Computed values

| Formula | Symmetry | System | Theory | Remark | Result | expt. |
|---|---|---|---|---|---|---|
| InGaNSb | R3m | -1% biaxial strain in the (0001) plane | PBE | doubtful | average vF 4.311 10⁵ m/s; elastic strain energy 2.080 meV atom⁻¹ | - |
| alpha-quartz SiO2 | - | - | GW (G0W0 from PBEsol) | - | calculated electronic band gap 8.71 eV | band gap = 9.0 eV (quartz, approximate) |
| rutile VO2 | P42/mnm, no. 136 | - | CHGNet 0.3.0 (machine-learned potential) | doubtful: it relaxed to a cell whose proportions differ from the given one's by over 8% | K0 209 GPa | VO2 (monoclinic M1, P21/c): bulk modulus = 194 GPa (single crystal, 300 K, single-crystal XRD equation of state) |
| CsLiAu2Cl6 | I-4m2, no. 119 | - | SevenNet-0 (machine-learned potential) | - | enthalpy of formation -0.92 eV per atom | - |
| GeSi3 | P3m1, no. 156 | - | HSE06 | - | calculated electronic band gap 1.14 eV | - |
| MoSbS3 | P3m1 | - | rev-vdW-DF2 | - | calculated electronic band gap 0.00 eV | - |
| HfZrTiSe6 | - | freestanding sheet, in-plane εxx = εyy = -0.75% | CHGNet 0.3.0 (machine-learned potential) | - | elastic strain energy 0.517 meV atom⁻¹; mean in-plane stress (σxx + σyy)/2 (negative in compression) -0.275 N/m | - |
| fcc Co | - | - | PBEsol | - | net magnetic moment μ 1.60 μB/atom | saturation moment per atom = 1.751 μB (β) |